First-principles data

LDA run on orthorhombic platinum monosilicide(0 1 0) (Pnma, No. 62), 7.2 Å thick layer finished: vacuum work function = 4.99 eV [experimental value: PtSi (Pnma): work function = 4.97 eV]
PBE run on lutetium mononitride (LuN) (Fm3̄m, No. 225), (0 0 1) slab, 14.1 Å thick layer finished: vacuum work function = 2.81 eV
LDA run on Nb2WMo (Cmmm), (010) surface, 9.1 Å film finished: vacuum work function = 4.80 eV
PW91 run on TaNb, (010) surface slab, ~14 Å thick ({110} of the parent cubic lattice), outermost Nb replaced by Hf finished: vacuum work function = 4.58 eV
LDA run on 4Hc-tantalum(IV) selenide, ultrathin sheet, 3L finished: vacuum work function = 5.70 eV [experimental value: TaSe2 (P63/mmc): work function = 5.5 eV (film, 4 layers, in-situ ultraviolet photoemission)]
PBEsol run on MoCoSi(1 1 0) (F4̄3m, No. 216), 3.9 Å thick layer finished: vacuum work function = 4.69 eV
LDA run on SrSnP(1 0 0) (P4/nmm, No. 129), 6.5 Å thick layer finished: vacuum work function = 3.18 eV
r²SCAN run on IrCuAl₄(1 0 0) (I422, No. 97), 12.1 Å thick layer finished: vacuum work function = 4.35 eV
PBE run on NbAs (I41md), (110) surface, 6.1 Å film finished: vacuum work function = 3.81 eV
r²SCAN run on HfZrN₂(0 0 1) (Pmmn, No. 59), 16.5 Å thick layer finished: vacuum work function = 3.65 eV
PBEsol run on Ni2In-type MnCoGe(112̄0), 6.1 Å thick layer finished: vacuum work function = 4.59 eV
PBEsol run on alpha-Ti (P63/mmc), (11-20) surface, 5.9 Å film finished: vacuum work function = 2.46 eV [experimental value: Ti (P63/mmc): work function = 4.33 eV (clean surface in vacuum)]